Calculated properties

When FeSb2O4 (P42/mbc) is measured, the highest zone-centre phonon is 709 cm⁻¹ (polarised Raman). With r²SCAN+U, harmonic, we obtain for FeSb2O4 (P42/mbc) (remark: without LO-TO splitting) a highest-frequency Γ mode without LO–TO splitting of 731 cm^-1.

In the lab, ZnSnP2 (I-42d) shows a formation enthalpy of -86.6 kJ/mol, or -0.224 eV/atom. With optB86b-vdW, we obtain for chalcopyrite ZnSnP2 a formation energy of -0.19 eV per atom.

When SnCl2 (Pnma) is measured, the formation enthalpy is -325.1 kJ/mol (298 K). Calculations on cotunnite-type SnCl2 (Pnma) with PBE0 yield a formation energy of -1.03 eV per atom.

When EuB6 (Pm-3m) is measured, the C11 is 415 GPa (single crystal, 200 K, ultrasonic) and the C12 is 42 GPa (single crystal, 200 K, ultrasonic). Calculations on EuB6 (Pm-3m, #221) with r²SCAN+rVV10 yield an isotropic shear modulus of 117 GPa, an effective isotropic Young modulus Y of 282 GPa, a polycrystalline Poisson's ratio ν of 0.206, an elastic tensor component C11 of 460 GPa, an elastic tensor component C12 of 10.1 GPa and an elastic tensor component C13 of 10.1 GPa.

Experimentally, SrS (Fm-3m) has a zone-centre TO phonon of 185 cm⁻¹. With RPBE, we obtain for rock-salt SrS (Fm-3m, #225) (remark: without LO-TO splitting) a highest-frequency Γ mode without LO–TO splitting of 160 cm^-1.

In experiments on Cs3Bi2Br9 (P-3m1), a = 7.967, c = 9.842 Å (layered vacancy-ordered perovskite, 300 K, powder XRD). Calculations on Cs3Bi2Br9 (P-3m1) with LAK yield a lattice constant a of 8.010 Å and a unit cell dimension c of 9.965 Å.

Calculations on CuAl2-type Mn2B with vdW-DF-cx yield a spin magnetic moment of Mn of 0.80 Bohr magnetons and a spin magnetic moment of B of 0.00 Bohr magnetons.

With r²SCAN0, we obtain for TbN (Fm-3m) (remark: 4f levels left out) a computed band gap Eg of 1.68 eV.

When BeO (P63mc) is measured, the electronic permittivity is 2.95 (square of refractive index). With r2SCAN meta-GGA, we obtain for wurtzite BeO (P63mc) (on the r2SCAN+rVV10 structure) an optical dielectric constant of 2.95.

Experimentally, RbCuZrSe3 (Cmcm) has a band gap of 0.95 eV (diffuse reflectance). Calculations on RbCuZrSe3 (Cmcm, #63) (lattice parameters and atomic positions from r2SCAN+rVV10) with r²SCANh yield a computed band gap Eg of 1.02 eV.

With HSE06 hybrid DFT, we obtain for cyanospinel K2Zn(CN)4 a computed band gap Eg of 7.86 eV.

Experiment gives NaF (Fm-3m) an electronic permittivity of 1.7 (square of refractive index). Calculations on rock-salt NaF with revPBE+D3 yield an optical dielectric constant of 1.85.

In the lab, RbClO3 (R3m) shows a formation enthalpy of -93.8 kcal/mol (298 K). With revTPSS, we obtain for RbClO3 (R3m, #160) a formation energy of -0.67 eV per atom.

When BaHo2ZnO5 (Pnma) is measured, a = 12.348, b = 5.715, c = 7.074 Å (diffraction, on the paper's own axes). With r²SCAN+D4, we obtain for BaHo2ZnO5 (Pnma, #62) a lattice constant a of 12.240 Å, a lattice constant b of 5.670 Å and a unit cell dimension c of 7.009 Å.

When BaTiSi3O9 (P-6c2) is measured, the volume is 13.31 Å³/atom (diffraction). Calculations on benitoite-type BaTiSi3O9 with BEEF-vdW yield a V/N of 13.8 Å³ per atom.

Experiment gives Nb2C (phase not stated) a formation enthalpy of -45.4 kcal/mol (298 K). With PBE0, we obtain for α-Nb2C (Pnma, #62) a formation energy of -0.69 eV per atom.

In experiments on InP (F-43m), the bulk modulus is 72.47 GPa. With RPBE, we obtain for InP a compression modulus of 54 GPa.

Calculations on C11b Hf2Cu with PET-OMATPES (a learned potential that was trained on r²SCAN), at its own relaxed structure and not DFT's yield a formation energy of -0.15 eV per atom.

Experimentally, AgNbO3 (Pbcm) has a band gap of 2.8 eV (polycrystal, UV-vis absorption). Calculations on AgNbO3 (Pbcm) (on the r2SCAN structure) with GLLB-SC yield a computed Eg (direct) of 4.46 eV.

As measured, Ti2GeC (P63/mmc) has a = 3.078 Å (powder). With optB86b-vdW, we obtain for MAX-phase Ti2GeC a lattice constant a of 3.075 Å and a unit cell dimension c of 12.902 Å.

In the lab, SrTiO3 (Pm-3m) shows a smallest direct gap of 3.75 eV (cubic perovskite, Γ-Γ). With rVV10, we obtain for cubic SrTiO3 a computed Eg (direct) of 2.17 eV.

When MoN (phase not stated) is measured, the formation enthalpy is -17 kcal/mol. With r²SCAN0, we obtain for delta-MoN (P63mc, #186) a formation energy of -0.45 eV per atom.

Experiment gives ZnWO4 (P2/c) a highest zone-centre phonon of 906.9 cm⁻¹ (wolframite, highest Raman-active mode (Ag); infrared modes not listed, Raman spectroscopy). Calculations on monoclinic ZnWO4 with optB88-vdW (remark: without LO-TO splitting) yield a highest-frequency Γ mode without LO–TO splitting of 871 cm^-1.

Calculations on Bi12GeO20 (I23) with MS2 yield a formation energy of -1.27 eV per atom.

Calculations on BaMn2Sb2 (I4/mmm) with r²SCANh yield a formation energy of -0.83 eV per atom.

Calculations on alpha-LiFePO4 (using the r2SCAN+U-optimized structure) with HSE06 hybrid DFT (remark: on the structure from r²SCAN+U) yield an optical dielectric constant of 2.91.

Calculations on Mn5Si3-type Y5Si3 with rev-vdW-DF2 yield a V/N of 24.3 Å³ per atom.

Measurements on Be2(BO3)(OH) (Pbca) find a volume of 8.27 Å³/atom (diffraction). Calculations on hambergite (Be2(BO3)(OH)) with HSEsol yield a V/N of 8.1 Å³ per atom.

With vdW-DF-cx, we obtain for ErCl3 (C2/m, #12) a V/N of 29.9 Å³ per atom.

With G0W0@r²SCAN, we obtain for gamma-Ge3N4 (Fd-3m, #227) (r2SCAN-optimized structure) a computed band gap Eg of 3.60 eV.

Calculations on CrBr3 (R-3) with PBE0 (remark: the highest of several in any direction) yield an ωLO(q → 0) of 319 cm^-1.

Calculations on RbCaF3 (Pm-3m, #221) with vdW-DF-cx yield a formation energy of -3.56 eV per atom.